compound, symmetry, case, experiment, theory, remark, result
V₂SiN₂S₂, P-6m2, -, -, GGA-PBEsol, -, volume 11.3 Å³/atom
C6H4S4, P21/c, -, -, r2SCAN+D3(BJ), -, theoretical band gap 1.42 eV
Y₄Ni₄Ga, C2/m, -, -, r2SCAN+rVV10, -, volume 19.0 Å³/atom
MnCo₃Fe₂Ni₂, P-4m2, in the MnCo₃Pt₂Ni₂ lattice, -, DFT-LDA, -, density of states within about 0.2 eV of the Fermi level 1.456 states/eV per atom; spin polarisation near the Fermi level -12.63 %; largest spin moment on one atom 2.512 μB; magnetocrystalline anisotropy (positive for an easy axis) -0.006 meV/atom; magnetocrystalline anisotropy per volume (positive for an easy axis) -0.084 MJ/m³; orbital moment of the most magnetic element 0.018 μB
yttrium(III) selenide (Y₂Se₃), P-3m1, -, -, sX-LDA, -, theoretical band gap 1.52 eV
thortveitite-type manganese pyrovanadate, -, "-2.4% (001) biaxial strain, out-of-plane dimension fixed", -, GGA-PBEsol, doubtful: it relaxed to a cell whose proportions differ from the given one's by over 8%; without LO-TO splitting, highest zone-center phonon 769 cm-1
Cu₄AlGa₃O₈, P1, -, -, HSE06 hybrid DFT, -, theoretical smallest direct gap 1.491 eV
InB₂N₃, P6₃/m, -, -, HISS, -, theoretical smallest direct gap 3.783 eV
Hf₃Ta₄TiSi₄, Amm2, "biaxial ε∥ = +2%, (001) plane", -, GGA-PBEsol, -, volume 17.0 Å³/atom
CsTiSe2, C2/c, -2% biaxial strain in the (100) plane, -, r2SCAN meta-GGA, -, volume 35.2 Å³/atom
Sr3Fe2O4Br2, I4/mmm, -, -, r2SCAN meta-GGA, -, magnetic moment 0.70 μB/atom
Sn₆Ge₅Si, P3m1, "biaxial ε∥ = -2.4%, (0001) plane", -, mBEEF, -, density of states within about 0.4 eV of the Fermi level 0.196 states/eV per atom
orthorhombic dinickel silicide, -, "biaxial ε∥ = -2.25%, (100) plane", "unstrained Ni2Si (Pnma): band gap = 0 eV (metallic, no gap)", r2SCAN+rVV10, -, theoretical band gap 0.00 eV
BaZnSb₂, P4/nmm, "biaxial ε∥ = +0.8%, (001) plane", -, r2SCAN meta-GGA, -, volume 30.7 Å³/atom
Hf2Co3Si, P63/mmc, -, -, MACE-MPA-0 (machine-learned potential), -, bulk modulus 188 GPa
Ca₂MgAuN, P4/mmm, -, -, GGA-PBEsol, without LO-TO splitting, highest zone-center phonon 526 cm-1
BaFeNiP₂, F222, -, -, GGA-PBEsol, -, bulk modulus 84 GPa
aluminum antimonide (AlSb), Cmcm, -, "AlSb (F-43m): Young's modulus = 83 GPa (polycrystal, 298 K), Poisson's ratio = 0.268 (isotropic average of measured elastic constants), longitudinal speed of sound = 4.85 km/s (298 K), transverse speed of sound = 2.84 km/s; AlSb (zincblende, F-43m): shear modulus = 31.1 GPa (isotropic polycrystal average)", PET-OMat-S (machine-learned potential), -, shear modulus (Hill average) 10.91 GPa; Young's modulus (Hill average) 29.79 GPa; energy relative to the Pa-3 structure 63.00 meV/atom; Poisson's ratio (Hill average) 0.366; longitudinal speed of sound in a polycrystal 3.207 km/s; transverse speed of sound in a polycrystal 1.476 km/s
chalcopyrite CuGaSe2, I-42d, -, -, GGA-PBEsol, -, median energy of the optical transitions 2.991 eV
MnPdNi₆, P-6m2, -, -, OFR2, -, magnetic moment 0.96 μB/atom
In₇GaP₅As₃, P3m1, -, -, SOGGA, -, formation energy -0.16 eV/atom
CoCu2Sn4, C2/m, -, -, DFT-LDA, -, density of states within about 0.2 eV of the Fermi level 0.376 states/eV per atom
nickeline (nickel arsenide), -, -, volume = 14.07 Å³/atom (diffraction), PET-OMat-S (machine-learned potential), -, volume 14.4 Å³/atom
ordered In₀.₇₅Ga₀.₂₅P, Amm2, "biaxial ε∥ = +1.5%, (001) plane", -, PET-OMat-S (machine-learned potential), without LO-TO splitting, highest zone-center phonon 318 cm-1